- trigonal InBN₂ (space group P3m1), at a pressure of 4 GPa: GGA-PBEsol unit-cell parameter a 3.006 Å, lattice constant c 5.169 Å, crystal density 6.310 g/cc, mean distance to the closest neighbouring atom 1.692 Å, In-site bond length averaged over the 4 nearest neighbours 2.063 Å
- orthorhombic SnS (space group Pnma), +2% [001] uniaxial strain: HSE06@PBE (remark: doubtful: the k-points may have missed a band edge, or a crossing of bands) calculated Eg 1.02 eV; vs measured: unstrained SnS (Pnma): band gap 1.01 eV (powder, diffuse reflectance spectroscopy)
- monoclinic CoNiF₄ (space group P2₁/c), -1.5% [010] uniaxial strain: GGA-PBEsol largest atomic spin magnetic moment 2.603 Bohr magnetons, total energy per atom referenced to zero strain 0.446 meV per atom, uniaxial stress (tension positive) -0.623 GPa
- monoclinic NaLiAl₂O₄ (space group C2/m): GGA-PBEsol static k value 12.7
- tetragonal SrMnBi₂ (space group I4̄m2), +2.25% [110] uniaxial strain: PW91 largest atomic spin magnetic moment 3.820 Bohr magnetons; vs measured: SrMnBi2 (I4/mmm): ordered moment 3.75 μB (for Mn, at 10 K, by neutron diffraction, on a single crystal)
- hexagonal HfSeTe (space group P6̄m2), lattice fixed to that of MoSeTe: GGA-PBE average DOS within approximately ±0.2 eV of the Fermi level 0.675 states/eV per atom
- hexagonal MoSeTe (space group P6₃mc): DFT-LDA calculated direct gap Eg,dir 1.336 eV
- La2YAl3O9 (space group P4/mmm), +1.5% biaxial strain in the (001) plane, other dimensions held: GGA-PBEsol (remark: doubtful) directionally averaged hole effective mass (harmonic mean) 0.909 m_e
- ScBN2 (space group R3m): PET-OMAD-S (machine-learned potential) formation enthalpy -0.80 eV/atom
- ferroelectric LiNbO₃, (0001) in-plane biaxial strain of +1.5%: GGA-PBE directionally averaged hole effective mass (harmonic mean) 2.205 m_e, total energy per atom referenced to zero strain 2.820 meV per atom, mean in-plane stress σ∥ (positive = tensile) 2.930 GPa
- orthorhombic AgCuS (space group Cmcm), -2.4% [100] uniaxial strain: HSEsol calculated Eg 0.76 eV; vs measured: unstrained AgCuS (room-temperature orthorhombic (beta), Cmc21): band gap 0.9 eV (optical diffuse reflectance)
- monoclinic TiPt₃Si₃Ge (space group Pm): GGA-PBE average DOS within approximately ±0.2 eV of the Fermi level 0.547 states/eV per atom
- Ni3Fe (space group Pmmn), +3% biaxial strain in the (001) plane, other dimensions held: GGA-PBE magnetic moment 1.18 μ_B/atom; vs measured: unstrained Ni3Fe (Cu3Au type, Pm-3m): saturation moment per atom 1.2 μB (0 K, ordered state)
- trigonal ScGaAl₂N₄ (space group P3m1): GGA-PBEsol formation enthalpy -1.28 eV/atom
- cubic double perovskite Sr₂MgWO₆: HSEsol calculated direct gap Eg,dir 4.184 eV; vs measured: Sr2MgWO6 (I4/m): optical gap 3.6 eV (at room temperature, from the onset of optical absorption)
- cubic Cd₃Sb₂ (space group Pn3̄m): PET-OMat-S (machine-learned potential) lowest Γ-point phonon frequency excluding acoustic modes (imaginary reported as negative) -37.80 1/cm
- tetragonal PtCdSeTe (space group P4/mmm), lattice fixed to that of PtGeSeTe: GGA-PBEsol average DOS within approximately ±0.2 eV of the Fermi level 0.373 states/eV per atom
- trigonal YSc₂N₃ (space group P3̄m1), +2% [0001] uniaxial strain: r2SCAN meta-GGA (remark: without LO-TO splitting) highest optical phonon frequency at Γ 626 1/cm
- marcasite FeS2 (space group Pnnm), +1.6% uniaxial strain along [001], other dimensions held: DFT-LDA (remark: without LO-TO splitting) highest optical phonon frequency at Γ 486 1/cm; vs measured: unstrained FeS2 (Pnnm): highest zone-centre phonon 455 cm⁻¹ (Raman scattering)
- Ru8GeSi7 (space group R3): GGA-PBE (remark: doubtful: the gap is so narrow that the bands may be inverted) conduction-band effective mass 1.08 m_e
- trigonal Na₁₄Mn₂O₉ (space group P3̄): r2SCAN meta-GGA magnetic moment 0.40 μ_B/atom
- tetragonal NaZnAs (space group P4/nmm), (001) in-plane biaxial strain of +0.75%: GGA-PBEsol (001) out-of-plane strain -0.411 %
- tetragonal Ba₂PbZr₃O₉ (space group P4/mmm): SevenNet-0 (machine-learned potential) volume 15.2 Å³/atom
- B1 ZnO: r2SCAN meta-GGA calculated direct gap Eg,dir 2.821 eV; vs measured: ZnO (P63mc): band gap 3.25 eV
- ZrTiMo2Si4 (space group Pmm2): PET-OMat-S (machine-learned potential) volume 15.7 Å³/atom
- ZnCu2SnO4 (space group P4mm), at 1.5 GPa: rev-vdW-DF2 volume 13.2 Å³/atom
- CoNbS₄, 2D form, +1.5% uniaxial strain along the shortest lattice vector: GGA-PBE transverse in-plane strain ε_trans -0.321 %
- monoclinic ordered Cd₀.₅Zn₀.₅O (space group Cm), at a pressure of 12 GPa: HSEsol calculated Eg 1.53 eV
- orthorhombic ordered Ga₀.₅Al₀.₅N (space group Pmc2₁), -2% [010] uniaxial strain: r2SCAN meta-GGA static k value 8.8
- tetragonal Pb₂ZrTiO₆ (space group I4/m), (001) in-plane biaxial strain of -1.5%: GGA-PBEsol unit-cell parameter a 5.567 Å, lattice constant c 8.216 Å, crystal density 8.471 g/cc, mean distance to the closest neighbouring atom 2.097 Å, shortest Pb nearest-neighbour distance 2.604 Å, maximum first-shell bond length around lead 3.113 Å
- monoclinic MnFeB₈ (space group P2/m), [100], [010] shear strain component = +1.5%: MACE-MPA-0 (machine-learned potential) total energy per atom referenced to zero strain 1.024 meV per atom, stress in shear 3.065 GPa
- K4ZnSb2 (space group C2221): WC volume 37.8 Å³/atom